| Compound | Symmetry | Case | Functional | Remark | Result | expt. |
|---|---|---|---|---|---|---|
| BaCaPb2Sn2 | R-3m | - | r2SCAN | - | density 6.48 g cm⁻³; cohesive energy 3.27 eV atom⁻¹; DOS at E_F 0.053 per eV per atom | - |
| Er1 O4 Ru1 | P21/c | - | HSE06 | 4f levels left out | theoretical energy band gap 1.89 eV | - |
| ErRu3O9 | R-3m | - | r2SCAN | 4f moments left out | energy of the lowest non-ferromagnetic order relative to the ferromagnetic state -183.6 meV per magnetic atom | - |
| MgB2C2 | Pnnm | - | diffusion Monte Carlo on cohesion (with LDA's fixed nodes, against r2SCAN+rVV10) | - | DMC correction to E_coh -0.21 eV atom⁻¹ | - |
| Al3 Au2 Si5 | Cmcm | - | r2SCAN | - | E_form -0.14 eV atom⁻¹ | - |
| Mg1 Se1 Sn1 | Cm | - | r2SCAN+rVV10 | - | E_form -0.93 eV atom⁻¹ | - |
| FeCoRuSi | F-43m | - | r2SCAN+rVV10 | - | maximum atomic magnetic moment μ_max 3.13 Bohr magnetons; spontaneous magnetization 1.23 T; absolute value of the spin polarization at E_F 89 %; energy of the lowest non-ferromagnetic order relative to the ferromagnetic state 195 meV per magnetic atom | saturation moment per atom = 1.2 μB (5 K, isothermal magnetisation) |
| Rh3Si | Pmma | - | r2SCAN | - | density 10.42 g cm⁻³; cohesive energy 5.56 eV atom⁻¹; DOS at E_F 1.047 per eV per atom | - |
| CsAuHg | P21/c | - | r2SCAN | - | density 8.35 g cm⁻³; cohesive energy 1.81 eV atom⁻¹ | - |
| Al1 Cu1 Mn1 | Imma | - | r2SCAN | - | maximum atomic magnetic moment μ_max 3.93 Bohr magnetons; spontaneous magnetization 0.00 T; absolute value of the spin polarization at E_F 0.00 %; energy of the lowest non-ferromagnetic order relative to the ferromagnetic state -102 meV per magnetic atom | - |
| DyVO4 | Cmc21 | - | r2SCAN | 4f moments left out | magnetic moment per atom 0.00 μB per atom | - |
| Ba1 Ir1 Ni1 O6 Rb1 | R-3m | - | HSE06 | - | maximum atomic magnetic moment μ_max 1.76 Bohr magnetons; spontaneous magnetization 0.00 T; energy of the lowest non-ferromagnetic order relative to the ferromagnetic state -4 meV per magnetic atom | - |
| Hf2 Mo1 O7 | P21/m | - | r2SCAN+rVV10 | - | E_form -3.03 eV atom⁻¹ | - |
| As1 Pt1 Ta1 | Pnma | - | PBEsol | - | density 15.11 g cm⁻³; energy relative to the most stable decomposition products 371 meV atom⁻¹; DOS at E_F 0.35 per eV per atom | - |
| Cd1 Ru1 Y4 | F-43m | - | r2SCAN | - | bulk elastic modulus 61 GPa | - |
| Fe1 Ga3 O6 | P-6m2 | - | r2SCAN+rVV10 | - | E_form -1.94 eV atom⁻¹ | - |
| BaW2O7 | P21/c | - | r2SCAN+rVV10 | - | magnetic moment per atom 0.00 μB per atom | - |
| Mn5 Ni1 Si6 | P21 | - | r2SCAN | - | cell volume per atom 11.6 A^3/atom | - |
| N6 Ta1 Ti2 V1 | C2/m | - | r2SCAN | - | magnetic moment per atom 0.00 μB per atom | - |
| Ge1 V1 | P213 | - | r2SCAN+DMFT at 600 K with a fixed double counting | - | magnetic-ion share of the DMFT DOS at the gap edge where that share is smaller (0 if gapless or if a wide band sets the gap) 0.00 % | - |
| Ge1 Na1 O5 Ru1 | C2/c | - | r2SCAN | - | bulk elastic modulus 103 GPa | - |
| Hf1 Se6 Sn1 W1 | P-1 | - | r2SCAN+rVV10 | - | cell volume per atom 24.5 A^3/atom | - |
| CHBNF3 | Pnma | - | G0W0 from r2SCAN | - | theoretical minimum direct band gap (G0W0+SOC) 12.80 eV; theoretical minimum direct gap minus fundamental gap from G0W0 with spin-orbit coupling 0.00 eV | - |
| santarosaite (copper(II) metaborate) | - | - | r2SCAN+U+rVV10 | the magnetic order is undecided | magnetic moment per atom 0.10 μB per atom | - |
| Cr1 Li2 Nb1 O8 V2 | C2/c | - | a test of r2SCAN+U's magnetic order (no splitting calculated) | not an altermagnet, but too close in energy to one to be ranked | HSE06 mean altermagnetic band splitting 0.000 eV | - |
| As4 La3 | I4/mmm | - | r2SCAN+rVV10 | - | density 5.78 g cm⁻³; energy relative to the most stable decomposition products 235 meV atom⁻¹; cohesive energy 4.91 eV atom⁻¹; DOS at E_F 0.55 per eV per atom | - |
| Cu5TeS4 | Pc | - | r2SCAN | - | magnetic moment per atom 0.00 μB per atom | - |
| As4 Bi3 Sc1 | C2 | - | r2SCAN+rVV10 | - | magnetic moment per atom 0.00 μB per atom | - |
| Ag2MnSe3S | Pmn21 | - | r2SCAN+rVV10 | - | E_form -0.30 eV atom⁻¹ | - |
| PO2 | Pnma | - | r2SCAN+rVV10 | - | magnetic moment per atom 0.00 μB per atom | - |
| SrAuAs | P63/mmc | start: HSE06 | G0W0 from HSE06 with spin-orbit coupling | - | G₀W₀ margin of the topological class 0.82 eV | - |
| N4 Ti1 V3 | P63/mmc | - | r2SCAN | - | G 203 GPa; modulus of elasticity 505 GPa | - |